When W5Ge3 (I4/mcm) (ε_biax = -2% in the (001) plane) is calculated with r2SCAN, the lattice constant a is 9.630 Å, the lattice constant c is 5.129 Å, the density is 15.88 g/cm³, the mean distance to the nearest neighbour is 2.541 Å, the shortest distance from Ge to its first shell of neighbours is 2.533 Å and the longest distance from Ge to its first shell of neighbours is 2.898 Å. In the lab, W5Ge3 (Cr5B3 type, I4/mcm) shows a = 6.25, c = 11.72 Å (synthesised at high pressure).
When CoB (Pnma) (ε_biax = +0.75% in the (100) plane) is calculated with r2SCAN, the lattice constant a is 5.076 Å, the lattice constant b is 3.067 Å, the lattice constant c is 3.915 Å, the density is 7.600 g/cm³, the mean distance to the nearest neighbour is 1.955 Å and the shortest distance from B to its first shell of neighbours is 1.849 Å. As measured, CoB (Pnma) has a = 5.243, b = 3.037, c = 3.948 Å (diffraction, on the paper's own axes). As measured, unstrained CoB (Pnma) has a density of 7.25 g/cm³ (single crystal, 291 K, specific gravity).
When La4PSe3 (I4/mmm) is calculated with r2SCAN, the lattice constant a is 6.093 Å, the lattice constant c is 12.20 Å, the density is 6.040 g/cm³, the mean distance to the nearest neighbour is 3.005 Å, the shortest distance from Se to its first shell of neighbours is 3.046 Å and the longest distance from Se to its first shell of neighbours is 3.163 Å.
When CO2 (P42/mnm) (under 1.5 GPa) is calculated with HSE06+D3, the lattice constant a is 4.133 Å, the lattice constant c is 4.648 Å, the density is 1.841 g/cm³, the mean distance to the nearest neighbour is 1.161 Å, the shortest distance from O to its first shell of neighbours is 1.161 Å and the longest distance from O to its first shell of neighbours is 1.161 Å. Experimentally, CO2 (solid, Pa-3) at ambient pressure has a density of 1.565 g/cm³ (193 K).
When FeI3 (R-3) is calculated with r2SCAN+rVV10, the lattice constant a is 6.953 Å, the lattice constant c is 20.01 Å, the density is 5.192 g/cm³ and the mean distance to the nearest neighbour is 2.766 Å.
We ran HSE06 on Rb2SrSn2S4 (C2/m) and found that its lattice constant a is 17.84 Å, its lattice constant b is 4.131 Å, its lattice constant c is 8.489 Å, its density is 3.717 g/cm³, its mean distance to the nearest neighbour is 2.757 Å and its β of the conventional cell is 117.0 °.
We ran r2SCAN on Hf4PtPd (P4/mmm) (+0.75% biaxial strain in the (001) plane) and found that its lattice constant a is 3.308 Å, its lattice constant c is 10.55 Å, its density is 14.60 g/cm³, its mean distance to the nearest neighbour is 2.870 Å, its shortest distance from Hf to its first shell of neighbours is 2.862 Å and its longest distance from Hf to its first shell of neighbours is 3.628 Å.
When AgCuPS4 (I-4) (ε_biax = -1.5% in the (001) plane) is calculated with r2SCAN, the lattice constant a is 5.832 Å, the lattice constant c is 8.804 Å, the density is 3.667 g/cm³, the mean distance to the nearest neighbour is 2.142 Å, the shortest distance from P to its first shell of neighbours is 2.045 Å and the longest distance from P to its first shell of neighbours is 2.045 Å.
We ran HSE06 on Ca4N2Se (Cmcm) (under 15 GPa) and found that its lattice constant a is 3.544 Å, its lattice constant b is 11.59 Å, its lattice constant c is 11.52 Å, its density is 3.753 g/cm³, its mean distance to the nearest neighbour is 2.366 Å and its shortest distance from N to its first shell of neighbours is 2.260 Å.
We ran r2SCAN on YLu2Au3 (P4/mmm) and found that its lattice constant a is 3.540 Å, its lattice constant c is 10.56 Å, its density is 12.92 g/cm³ and its mean distance to the nearest neighbour is 3.042 Å.
We ran HSE06 on kesterite Cu2ZnSnS4 (under 8 GPa) and found that its lattice constant a is 5.282 Å, its lattice constant c is 10.57 Å, its density is 4.950 g/cm³, its mean distance to the nearest neighbour is 2.269 Å, its shortest distance from S to its first shell of neighbours is 2.249 Å and its longest distance from S to its first shell of neighbours is 2.371 Å. Experiment gives Cu2ZnSnS4 (kesterite, I-4) at ambient pressure a = 5.427, c = 10.84 Å. Experiment gives Cu2ZnSnS4 (tetragonal, I-4) at ambient pressure a density of 4.61 g/cm³.
We ran r2SCAN on Nb8Au (I4/mmm) (ε_biax = -1% in the (001) plane) and found that its lattice constant a is 9.642 Å, its lattice constant c is 3.440 Å, its density is 9.764 g/cm³, its mean distance to the nearest neighbour is 2.829 Å, its shortest distance from Nb to its first shell of neighbours is 2.809 Å and its longest distance from Nb to its first shell of neighbours is 3.440 Å.
We ran r2SCAN on Ti3MoC3N (R3m) (ε_biax = -0.75% in the (10-10) plane) and found that its lattice constant a is 3.047 Å, its lattice constant c is 29.69 Å, its density is 6.079 g/cm³, its mean distance to the nearest neighbour is 2.133 Å, its shortest distance from C to its first shell of neighbours is 2.112 Å and its longest distance from C to its first shell of neighbours is 2.168 Å.
We ran r2SCAN on InCrFBrCl (Pmm2) (NSP calculation) and found that its lattice constant a is 3.858 Å, its lattice constant b is 5.145 Å, its lattice constant c is 10.27 Å, its density is 4.907 g/cm³ and its mean distance to the nearest neighbour is 2.427 Å.
When Ti2CuAl (P21/m) (-1.2% uniaxial deformation along [100]) is calculated with r2SCAN, the lattice constant a is 5.589 Å, the lattice constant b is 2.881 Å, the lattice constant c is 7.993 Å, the density is 5.114 g/cm³, the mean distance to the nearest neighbour is 2.624 Å and the shortest distance from Cu to its first shell of neighbours is 2.504 Å.
We ran r2SCAN+D3(BJ) on Mo2Re2S7Se (P3m1) (under 1 GPa) and found that its lattice constant a is 3.199 Å, its lattice constant c is 24.06 Å, its density is 6.758 g/cm³, its mean distance to the nearest neighbour is 2.400 Å, its shortest distance from Re to its first shell of neighbours is 2.372 Å and its longest distance from Re to its first shell of neighbours is 2.390 Å.
When Ta2Mo2CN3 (P3m1) (-0.5% uniaxial deformation along [0001]) is calculated with r2SCAN, the lattice constant a is 2.914 Å, the lattice constant c is 11.48 Å, the density is 11.96 g/cm³, the mean distance to the nearest neighbour is 2.194 Å, the shortest distance from C to its first shell of neighbours is 2.174 Å and the longest distance from C to its first shell of neighbours is 2.233 Å.
We ran r2SCAN on VSi2C3 (Cmc21) (44% unlike-species pairs, Cmc21 ordering) and found that its lattice constant a is 3.115 Å, its lattice constant b is 16.64 Å, its lattice constant c is 5.019 Å, its density is 3.655 g/cm³ and its mean distance to the nearest neighbour is 1.896 Å.
We ran r2SCAN on Nb3Ir (Pm-3n) (-0.5% uniaxial strain along [111]) and found that its lattice constant a is 5.144 Å, its density is 11.49 g/cm³, its mean distance to the nearest neighbour is 2.647 Å, its shortest distance from Ir to its first shell of neighbours is 2.870 Å, its longest distance from Ir to its first shell of neighbours is 2.881 Å and its mean transverse strain is 0.168 %. Experimentally, unstrained Nb3Ir (Pm-3n) has a = 5.135 Å (experimental value quoted from ICSD 640833) and a density of 11.52 g/cm³.
When rhombohedral perovskite LaCuO3 (+2% uniaxial deformation along [11-20]) is calculated with r2SCAN, the lattice constant a is 5.459 Å, the lattice constant c is 13.19 Å, the density is 7.207 g/cm³, the mean distance to the nearest neighbour is 2.051 Å, the shortest distance from La to its first shell of neighbours is 2.454 Å and the longest distance from La to its first shell of neighbours is 2.878 Å. Experiment gives unstrained LaCuO3 (trigonal, R-3c) a = 5.499, c = 13.217 Å.
When CdH12TeO9 (R3) (under 4.5 GPa) is calculated with HSE06, the lattice constant a is 9.027 Å, the lattice constant c is 8.506 Å, the density is 3.287 g/cm³, the mean distance to the nearest neighbour is 1.159 Å, the shortest distance from Cd to its first shell of neighbours is 2.263 Å and the longest distance from Cd to its first shell of neighbours is 2.288 Å.
We ran r2SCAN on Pt3Ir2Co5 (P3m1) (ε_biax = +2.25% in the (0001) plane) and found that its lattice constant a is 2.737 Å, its lattice constant c is 20.88 Å, its density is 15.50 g/cm³, its mean distance to the nearest neighbour is 2.542 Å, its shortest distance from Ir to its first shell of neighbours is 2.598 Å and its longest distance from Ir to its first shell of neighbours is 2.809 Å.
When moganite (SiO2) (C2/c) is calculated with r2SCAN, the lattice constant a is 13.81 Å, the lattice constant b is 4.858 Å, the lattice constant c is 8.723 Å, the density is 2.629 g/cm³, the mean distance to the nearest neighbour is 1.612 Å and the β of the conventional cell is 128.9 °. Experimentally, SiO2 (phase not stated) has a density of 2.65 g/cm³ (crystalline).
We ran r2SCAN on AgAuGa2Te8 (P-1) and found that its lattice constant a is 6.780 Å, its lattice constant b is 6.979 Å, its lattice constant c is 8.337 Å, its density is 7.308 g/cm³ and its mean distance to the nearest neighbour is 2.775 Å.
We ran PBEsol on PdSn4 (Ccce) and found that its lattice constant a is 6.426 Å, its lattice constant b is 11.43 Å, its lattice constant c is 6.408 Å, its density is 8.200 g/cm³ and its mean distance to the nearest neighbour is 2.778 Å. When it is measured, a = 6.442, b = 11.445, c = 6.389 Å (diffraction, on the paper's own axes).
We ran r2SCAN on TaSiC2 (P3m1) (ε_biax = -1.6% in the (0001) plane) and found that its lattice constant a is 3.171 Å, its lattice constant c is 27.61 Å, its density is 8.049 g/cm³, its mean distance to the nearest neighbour is 1.949 Å, its shortest distance from Ta to its first shell of neighbours is 2.026 Å and its longest distance from Ta to its first shell of neighbours is 2.215 Å.
When ordered Sn0.2Si0.8 (I-4m2) (ε_biax = +1% in the (001) plane) is calculated with r2SCAN, the lattice constant a is 4.036 Å, the lattice constant c is 28.22 Å, the density is 3.339 g/cm³, the mean distance to the nearest neighbour is 2.431 Å, the shortest distance from Sn to its first shell of neighbours is 2.562 Å and the longest distance from Sn to its first shell of neighbours is 2.562 Å.
We ran r2SCAN+D3(BJ) on ZrTaSnS6 (Cm) (-0.5% biaxial strain in the (001) plane) and found that its lattice constant a is 13.21 Å, its lattice constant b is 3.540 Å, its lattice constant c is 8.646 Å, its density is 4.940 g/cm³, its mean distance to the nearest neighbour is 2.495 Å and its shortest distance from Sn to its first shell of neighbours is 2.551 Å.
We ran PBEsol on FeRu3 (I4/mmm) and found that its lattice constant a is 3.695 Å, its lattice constant c is 7.463 Å, its density is 11.70 g/cm³ and its mean distance to the nearest neighbour is 2.613 Å.
We ran PBEsol on Mn2CrGeS6 (R3) (+1.5% uniaxial deformation along [0001]) and found that its lattice constant a is 5.850 Å, its lattice constant c is 15.91 Å, its density is 4.508 g/cm³, its mean distance to the nearest neighbour is 2.276 Å, its shortest distance from Ge to its first shell of neighbours is 2.393 Å and its longest distance from Ge to its first shell of neighbours is 2.473 Å.
We ran r2SCAN on Ga7N5P2 (I-4m2) (-2% uniaxial deformation along [001]) and found that its lattice constant a is 3.419 Å, its lattice constant c is 32.38 Å, its density is 5.440 g/cm³, its mean distance to the nearest neighbour is 2.033 Å, its shortest distance from P to its first shell of neighbours is 2.256 Å and its longest distance from P to its first shell of neighbours is 2.257 Å.
When Zr2TiPtSe8 (P2/m) is calculated with r2SCAN+D3(BJ), the lattice constant a is 6.285 Å, the lattice constant b is 3.711 Å, the lattice constant c is 12.14 Å, the density is 6.199 g/cm³, the mean distance to the nearest neighbour is 2.580 Å and the β of the conventional cell is 90.97 °.